Calculations on hexagonal diamond Si (+1.5% biaxial strain in (0001), no Poisson relaxation) with SCC-DFTB (tight binding) yield a lowest optical phonon at the zone centre (negative if imaginary) of 127.8 cm⁻¹.
With r2SCAN, we obtain for Sr4ZnMg (space group P4/mmm) (remark: without LO-TO splitting) a highest zone-center phonon of 170 cm-1.
With MACE-MPA-0 (machine-learned potential), we obtain for Y3ZnGa3Ge2 (yttrium zinc gallium germanide) (space group P-62m, #189) a volume of 20.7 Å³/atom.
With r2SCAN, we obtain for B-Ta2O5 (space group C2/c) (at 6 GPa) a lowest optical phonon at the zone centre (negative if imaginary) of 87.36 cm⁻¹, a mean electronic relative permittivity of 5.211 and a long-wavelength refractive index (mean over directions) of 2.283. In experiments on Ta2O5 (phase not stated) at ambient pressure, the electronic permittivity is 4.8 and the refractive index is 2.24 (single crystal, at 514.5 nm).
Calculations on Hf3ZrGeSi (space group C2, #5) with r2SCAN yield a mean distance from Hf to its 15 nearest neighbours of 3.197 Å and a mean distance from Zr to its 15 nearest neighbours of 3.198 Å.
With TM, we obtain for In4NAs3 (space group P3m1, #156) (pressurized to 3 GPa) a calculated band gap of 0.00 eV.
Calculations on InGaO3 (indium gallium oxide) (space group Pcca, #54) with WC yield a calculated smallest direct gap of 1.328 eV. Experiment gives InGaO3 (β-Ga2O3 type, C2/m) a band gap of 3.3 eV (approximate).
Calculations on La2Zr2O5Te2 (space group I4/mmm, #139) (pressurized to 12 GPa) with r2SCAN+rVV10 yield a volume of 18.4 Å³/atom.
With r2SCAN, we obtain for Au2CdSiS3Te (space group Cm, #8) a calculated smallest direct gap of 0.887 eV.
With HSE06, we obtain for MgCuZn2Se4 (space group I-42m) (on the lattice of MgAgZn2Se4) a calculated band gap of 0.00 eV.
Calculations on CsZnAs (space group P-6m2) with PBEsol yield a volume of 29.8 Å³/atom.
Calculations on HfSnGe2O8 (space group I-4, #82) with PBEsol yield a calculated smallest direct gap of 2.390 eV.
Calculations on HfZrPt2Se4Te4 (space group Cm, #8) with HSE06+D3(BJ) yield a volume of 23.6 Å³/atom.
With HSE06, we obtain for intermetallic AlCu (space group P6/mmm, #191) (uniaxially strained by +2.4% along [1-100], zero transverse strain) a lowest optical phonon at the zone centre (negative if imaginary) of 78.27 cm⁻¹.
With mBEEF, we obtain for SrPbNb2O8 (space group C2/m) a formation energy of -2.55 eV/atom.
Calculations on intermetallic BaLaPt2Zn2 (space group P-3m1, #164) with BLYP yield a volume of 26.1 Å³/atom.
Calculations on Mg3Ga2O6 (magnesium gallium oxide) (space group R3m, #160) with WC (remark: doubtful: it includes the strain energy of another functional's geometry) yield a formation energy of -2.34 eV/atom.
With r2SCAN, we obtain for chalcopyrite CuInS2 (-1.5% isotropic strain within the (001) plane) a strain normal to the (001) plane of 1.962 %.
Calculations on wurtzite AlSb (space group P63mc) (-0.75% biaxial strain in the (0001) plane) with rSCAN yield a volume of 29.1 Å³/atom. When unstrained AlSb (F-43m) is measured, the volume is 28.86 Å³/atom (diffraction).
With HISS, we obtain for intermetallic Pt2AgGa2 (space group P-3m1, #164) (using the Pt2ZnGa2 cell parameters) a calculated band gap of 0.00 eV.
Calculations on intermetallic CaIn4Bi2 (space group C2/m, #12) with r2SCAN yield a volume of 28.6 Å³/atom.
With PBEsol, we obtain for NaCd2GaO4 (sodium cadmium gallium oxide) (space group I-42m, #121) (using the AgCd2GaO4 cell parameters) a lowest optical phonon at the zone centre (negative if imaginary) of 93.06 cm⁻¹.
With HSE06, we obtain for AlVO4 (aluminum vanadium oxide) (space group F-43m, #216) (+2% isotropic strain within the (001) plane) (remark: without LO-TO splitting) a highest zone-center phonon of 1065 cm-1.
Calculations on Ga2B5N6P (space group R3m) with HSE06 yield a formation energy of -0.47 eV/atom.